Simulation summary

With rVV10, we obtain for ruthenium monoaluminide [R-3m, no. 166] a volume of 13.8 Å³ per atom. Experiment gives RuAl (Pm-3m) a volume of 13.39 Å³/atom (diffraction).

Calculations on MgGeAs2 [I-42d] with r2SCAN yield a volume of 24.6 Å³ per atom.

Calculations on CaGaO6SrTa [I-4, no. 82] with PBEsol yield a volume of 11.9 Å³ per atom.

With BKS (force field), we obtain for low quartz (silicon(IV) oxide) a volume of 12.7 Å³ per atom. Experimentally, SiO2 (P3121) has a volume of 12.56 Å³/atom (298 K, diffraction).

Calculations on AgAuS [Cmcm, no. 63] with PBEsol yield a volume of 19.9 Å³ per atom.

With rev-vdW-DF2, we obtain for MnP2GeSe6 [C2] a volume of 24.4 Å³ per atom.

Calculations on Au3CuSn4 [C2/m, no. 12] with PBEsol yield a volume of 21.5 Å³ per atom.

Calculations on zinc(II) fluoride [P6222, no. 180] with SevenNet-l3i5+D3(BJ) (machine-learned potential) yield a volume of 23.1 Å³ per atom. When ZnF2 (P42/mnm) is measured, the volume is 11.56 Å³/atom (diffraction).

With PET-OMat-S (machine-learned potential), we obtain for cubic disilver oxide a volume of 18.6 Å³ per atom. Experiment gives it a volume of 17.50 Å³/atom (diffraction).

Calculations on ClFHNa [R3m, no. 160] with PBE yield a volume of 19.1 Å³ per atom.

Calculations on LiMg5 [P-62m, no. 189] with PBE yield a volume of 22.2 Å³ per atom.

Calculations on Ba2O6SnZr [Fm-3m, no. 225] with rigid-ion Morse (force field) yield a volume of 14.4 Å³ per atom.

With PET-OMat-S (machine-learned potential), we obtain for AlAsB2P2 [P3m1, no. 156] a volume of 15.4 Å³ per atom.

With PBE, we obtain for GeO4Sn [Cmmm, no. 65] a volume of 11.1 Å³ per atom.

With PBEsol, we obtain for RuCo6 [C2/m] a volume of 10.7 Å³ per atom.

With MACE-MPA-0 (machine-learned potential), we obtain for CoGeNiSi [Pmc21, no. 26] a volume of 12.7 Å³ per atom.

Calculations on ilmenite zinc tin trioxide with rigid-ion Morse (force field) yield a volume of 11.2 Å³ per atom.

With PBE+D3(BJ), we obtain for HfSe4Ta [C2/m, no. 12] a volume of 22.4 Å³ per atom.

With MACE-MPA-0 (machine-learned potential), we obtain for diamond-cubic Ge [Fd-3m] a volume of 23.4 Å³ per atom. As measured, Ge (Fd-3m) has a volume of 22.63 Å³/atom (diffraction).

With LDA, we obtain for GaInN2 [Pmn21, no. 31] a volume of 13.1 Å³ per atom.

Calculations on Si2GeC [P-4m2] with r²SCAN+rVV10 yield a volume of 15.1 Å³ per atom.

Calculations on rhombohedral Bi [R-3m] with MACE-MPA-0 (machine-learned potential) yield a volume of 37.0 Å³ per atom. In experiments on it, the volume is 35.07 Å³/atom (78 K, diffraction).

With PBEsol, we obtain for GeN6Si2Zn3 [C2/m, no. 12] a volume of 8.9 Å³ per atom.

With PBE, we obtain for BaFe2S3 [Cmcm, no. 63] (remark: doubtful) a volume of 20.0 Å³ per atom. In experiments on it, the volume is 21.70 Å³/atom (diffraction).

Calculations on AsGa6P3Sb2 [P1, no. 1] with PET-OMat-S (machine-learned potential) yield a volume of 24.1 Å³ per atom.

With PET-OMat-S (machine-learned potential), we obtain for fcc lanthanum metal [Fm-3m, no. 225] a volume of 36.6 Å³ per atom. Experimentally, it has a volume of 37.03 Å³/atom (diffraction).

Calculations on tetragonal BiOI [P4/nmm] with r²SCAN+D3(BJ) yield a volume of 24.6 Å³ per atom. When BiOI (P4/nmm) is measured, the volume is 24.34 Å³/atom (295 K, diffraction).

With PET-OMAD-S (machine-learned potential), we obtain for Bi4BrI3Se4 [Pm, no. 6] a volume of 31.5 Å³ per atom.

Calculations on Ge2Si5Sn3 [Cm, no. 8] with PBEsol yield a volume of 24.2 Å³ per atom.

With PBEsol, we obtain for GeHfO8SiSn [Imm2, no. 44] a volume of 10.4 Å³ per atom.

With SevenNet-0 (machine-learned potential), we obtain for 1T-nickel ditelluride [P-3m1, no. 164] a volume of 23.2 Å³ per atom. In the lab, it shows a volume of 22.94 Å³/atom (diffraction).

Calculations on In3SSe2 [Cm, no. 8] with PBE+D3(BJ) yield a volume of 28.1 Å³ per atom.